Calculated properties

When cubic TiBr4 is calculated with MS2, the average volume per atom is 40.2 Å³ per atom. Experiment gives it a volume of 35.67 Å³/atom (diffraction).

When alpha-ThSi2-type LaSi2 is calculated with GGA-PBE, the average volume per atom is 21.8 Å³ per atom.

We ran r²SCAN+rVV10 on CaCu5-type LaNi5 [P6/mmm] and found that its average volume per atom is 13.8 Å³ per atom. Experimentally, it has a volume of 14.42 Å³/atom (diffraction).

We ran r²SCAN on cubic HgF2 and found that its average volume per atom is 14.2 Å³ per atom. In the lab, it shows a volume of 14.17 Å³/atom (diffraction).

When orthorhombic Mg-Cu compound Mg2Cu [No. 70] is calculated with revPBE, the average volume per atom is 18.7 Å³ per atom. In the lab, it shows a volume of 18.22 Å³/atom (diffraction).

When layered LiVO2 is calculated with B3LYP, the average volume per atom is 9.2 Å³ per atom.

We ran PBE+U on frohbergite (FeTe2) and found that its average volume per atom is 27.4 Å³ per atom. As measured, it has a volume of 21.44 Å³/atom (diffraction).

We ran r²SCAN on θ-CuAl2 [No. 140] and found that its average volume per atom is 14.4 Å³ per atom. As measured, CuAl2 (I4/mcm) has a volume of 14.96 Å³/atom (diffraction).

We ran RPBE on trigonal thallium silver selenide (TlAgSe2) [No. 162] and found that its average volume per atom is 35.2 Å³ per atom. Experiment gives it a volume of 28.01 Å³/atom (diffraction).

When orthorhombic ZnAs is calculated with SCAN, the average volume per atom is 19.2 Å³ per atom. In experiments on it, the volume is 19.46 Å³/atom (100 K, diffraction).

We ran HSE06+D3 on 3R-CuAlO2 and found that its average volume per atom is 9.7 Å³ per atom. In the lab, it shows a volume of 10.04 Å³/atom (diffraction).

We ran optB88-vdW on orthorhombic Gd-Pt compound GdPt [No. 62] and found that its average volume per atom is 22.8 Å³ per atom. Experimentally, GdPt (Pnma) has a volume of 22.25 Å³/atom (diffraction).

When cubic Hf3N4 [I-43d] is calculated with BLYP, the average volume per atom is 11.5 Å³ per atom. Experiment gives it a volume of 10.75 Å³/atom (diffraction).

We ran GGA-PBE on phase II CsNO3 and found that its average volume per atom is 19.1 Å³ per atom. Measurements on CsNO3 (P31) find a volume of 18.00 Å³/atom (diffraction).

We ran rev-vdW-DF2 on LaCuOS [P4/nmm] and found that its average volume per atom is 16.7 Å³ per atom. Experimentally, it has a volume of 17.00 Å³/atom (diffraction).

When Heusler Pd2ZrAl [No. 225] is calculated with SCAN, the average volume per atom is 16.4 Å³ per atom.

We ran GGA-PBEsol on PbSiO3 [P2/c] and found that its average volume per atom is 14.9 Å³ per atom. As measured, it has a volume of 14.93 Å³/atom (diffraction).

When hambergite (Be2(BO3)(OH)) is calculated with r²SCAN+rVV10, the average volume per atom is 8.1 Å³ per atom. When it is measured, the volume is 8.26 Å³/atom (diffraction).

When tetragonal BaFeSi4O10 [No. 130] is calculated with LAK, the average volume per atom is 14.5 Å³ per atom. In the lab, BaFeSi4O10 (P4/ncc) shows a volume of 14.19 Å³/atom (diffraction).

We ran DFT-LDA on cubic copper vanadium sulfide (CuV2S4) [No. 227] and found that its average volume per atom is 15.4 Å³ per atom.

We ran r²SCAN+D4 on C15 YAl2 and found that its average volume per atom is 20.0 Å³ per atom.

When orthorhombic CsSCN [No. 62] is calculated with rev-vdW-DF2, the average volume per atom is 25.8 Å³ per atom. In experiments on it, the volume is 26.31 Å³/atom (diffraction).

When alpha-CaB4O7 is calculated with r²SCAN, the average volume per atom is 9.9 Å³ per atom.

When tetragonal Ni3P is calculated with GGA-PBEsol, the average volume per atom is 10.6 Å³ per atom. Measurements on it find a volume of 10.98 Å³/atom (diffraction).

We ran r²SCAN on orthorhombic yttrium telluride (YTe3) [No. 63] and found that its average volume per atom is 30.9 Å³ per atom.

When hexagonal lutetium manganese oxide (LuMnO3) [No. 185] is calculated with HSE06+D3, the average volume per atom is 11.7 Å³ per atom. When LuMnO3 (P63cm) is measured, the volume is 11.96 Å³/atom (293 K, diffraction).

When Sr2Bi2O5 [Pnma] is calculated with HSEsol, the average volume per atom is 18.3 Å³ per atom.

We ran AM05 on orthorhombic cobalt boride (CoB) [No. 62] and found that its average volume per atom is 7.5 Å³ per atom. Measurements on CoB (Pnma) find a volume of 7.86 Å³/atom (diffraction).

When half-Heusler LuPtBi is calculated with PBE+D3, the average volume per atom is 23.9 Å³ per atom.

When B2 MgAg is calculated with B3LYP, the average volume per atom is 18.9 Å³ per atom. As measured, MgAg (Pm-3m) has a volume of 18.00 Å³/atom (diffraction).

We ran SCAN on LuAu2 [I4/mmm] and found that its average volume per atom is 19.3 Å³ per atom.

When scheelite-type PbWO4 [I41/a] is calculated with HSEsol, the average volume per atom is 14.7 Å³ per atom. In the lab, PbWO4 (I41/a) shows a volume of 15.28 Å³/atom (diffraction).